According to GW (G₀W₀@PBEsol), In4SiS4 in Cc, #9 (uniaxially strained by -2% along [010]) has a calculated band-gap energy of 0.86 eV. At the SevenNet-0+D3(BJ) (machine-learned potential) level, SbNbO4 in C2/c shows an average volume per atom of 13.0 Å^3/atom. In the lab, SbNbO4 (Pna21) shows a volume of 13.47 Å³/atom (diffraction). At the r2SCAN+D3(BJ) level, C28H30O2S2 in P-1, #2 (at 1.5 GPa) shows a lowest zone-centre optic mode frequency (negative when imaginary) of 45.96 cm⁻¹. According to rev-vdW-DF2, PbAs4Se7 in P-3m1 has an average volume per atom of 23.9 Å^3/atom. According to MACE-MPA-0 (machine-learned potential), Hf4Pd2AgAu5 in I4mm, #107 (I4mm ordering, 50% unlike pairs) has an average volume per atom of 18.2 Å^3/atom. At the PBEsol level, Hf2TiN in Cmmm, #65 (in the Hf2ZrN lattice) shows a density of states within about 0.2 eV of the Fermi energy of 0.618 states/eV per atom, a ⟨v_F⟩ of 2.934 10⁵ m/s, a Hill shear modulus of 31.64 GPa, a Hill Young's modulus E_H of 86.38 GPa, a Hill-averaged Poisson ratio of 0.365 and a longitudinal wave speed c_L in a polycrystal of 3.835 km s⁻¹. At the OFR2 level, InSb2Se4 in C2/m, #12 (C2/m ordering, 47% unlike pairs) (remark: doubtful: it includes the strain energy of another functional's geometry) shows an energy relative to the C2/m ordering with 40% unlike pairs of -0.192 meV per atom. At the r2SCAN+D3(BJ) level, CuInBr4 in C2/m (-2.4% biaxial strain in the (100) plane) shows a maximum distance from Cu to its first-shell neighbors of 2.671 Å and an ε_⊥ (normal to the (100) plane) of 1.633 %. At the PET-OMAD-S (machine-learned potential) level, ThCr2Si2-type BaPd2As2 (at 4.5 GPa) shows an average volume per atom of 19.6 Å^3/atom. According to evGW0@r2SCAN, Sc3InO6 in R3, #146 (in the Sc3VO6 lattice) has a calculated smallest valence-to-conduction band gap at the same k-point of 6.432 eV and an optical transition energy (median) of 10.48 eV. According to evGW0@r2SCAN, Sr2HgAsSb in Cmc2_1, #36 has a calculated band-gap energy of 0.35 eV. At the LDA level, Mn2Cu9Sb in P4/mmm shows a calculated band-gap energy of 0.00 eV. At the r2SCAN level, La3YLu2O9 in P3m1, #156 shows a conduction-band effective mass of 2.13 mₑ. At the TASK level, LT-TiPtGe shows a conduction-band effective mass of 0.59 mₑ. At the r2SCAN+rVV10 level, hexagonal close-packed Ar (at 4 GPa) shows a conduction-band effective mass of 0.47 mₑ. Experimentally, Ar (solid, Fm-3m) at ambient pressure has an electron mass of 0.45 m_e (from Wannier series of CH3I impurity, impurity exciton spectra). According to r2SCAN, Al5NPAs3 in Imm2 has an E_f of -0.65 eV per atom. According to r2SCAN+D3(BJ), Sn5SSe5Te4 in P3m1, #156 (ε_biax = -1% in the (0001) plane) has a density of states within about 0.4 eV of the Fermi energy of 0.250 states/eV per atom, an E_strain of 1.824 meV per atom and a mean in-plane stress (negative in compression) of -1.038 GPa. According to PBEsol, CrPt9Au2 in P4/mmm, #123 (in the CrPt9Cu2 lattice) (remark: doubtful) has a net magnetic moment μ of 0.20 μB/atom. According to HSE06, Pt10PbSi in Pmmm, #47 has an E_f of -0.22 eV per atom. At the PBEsol level, Li4SnSiS6 in P1, #1 (uniaxially strained by +3% along [100]) shows an average volume per atom of 20.7 Å^3/atom. At the PBEsol level, LaAgW2O8 in I-4, #82 shows an average volume per atom of 13.7 Å^3/atom. According to r2SCAN, cubic perovskite SrNbO3 in Pm-3m, #221 (ε_biax = +2% in the (001) plane) has a calculated band-gap energy of 0.00 eV. According to PBEsol, 21H-SiC (ε_biax = +1% in the (0001) plane) has a harmonic average of the effective mass of holes over crystal directions of 0.575 mₑ, an E_strain of 3.758 meV per atom and a mean in-plane stress (negative in compression) of 5.716 GPa. Experiment gives unstrained SiC (alpha, wurtzite, P63mc) a hole mass of 1 m_e (300 K). According to rev-vdW-DF2, PbBrCl in Cmmm, #65 (in the CaBrCl lattice) has a calculated band-gap energy of 2.17 eV. At the vdW-DF-cx level, Mg3Pd4Cd2 in P-3m1, #164 (remark: doubtful: it includes the strain energy of another functional's geometry) shows an E_f of -0.51 eV per atom. According to LDA (VWN), CoPtPdCu in P4mm, #99 (parallel magnetic moments) has a net magnetic moment μ of 0.62 μB/atom. According to PET-OMat-S (machine-learned potential), LaDyNi4Ga2 in P-6m2 has a C44 of 24.50 GPa, a Hill-averaged Poisson ratio of 0.320, a longitudinal wave speed c_L in a polycrystal of 4.119 km s⁻¹, an aggregate shear-wave velocity V_S of 2.121 km s⁻¹ and a θ_D^el of 273.2 K. According to PBEsol, NbAu in P4/mmm, #123 (under biaxial strain of +2% in the (001) plane, other dimensions fixed) has a density of states within about 0.2 eV of the Fermi energy of 0.865 states/eV per atom, a ⟨v_F⟩ of 5.211 10⁵ m/s, an E_strain of 15.33 meV per atom and a mean in-plane stress (negative in compression) of 7.244 GPa. At the r2SCAN level, Hf3NbO8 in Cmmm, #65 shows an average volume per atom of 10.7 Å^3/atom. According to LDA, ScInCS in P2/m, #10 (uniaxially strained by +1.5% along [001]) has a density of states within about 0.2 eV of the Fermi energy of 0.174 states/eV per atom. According to r2SCAN, NdAlSi2 in P-3m1 (+2.4% biaxial strain in the (0001) plane, other dimensions held) (remark: doubtful: the cell isn't fully relaxed) has a density of states within about 0.2 eV of the Fermi energy of 0.783 states/eV per atom, a spin polarisation near the Fermi level of 62.63 %, a largest atomic spin magnetic moment of 2.990 μB and a mean in-plane stress (negative in compression) of 4.303 GPa. According to r2SCAN, YNi4B in P6/mmm, #191 (ε_biax = +1% in the (0001) plane) has a density of states within about 0.4 eV of the Fermi energy of 0.575 states/eV per atom, an E_strain of 2.301 meV per atom and a mean in-plane stress (negative in compression) of 3.123 GPa.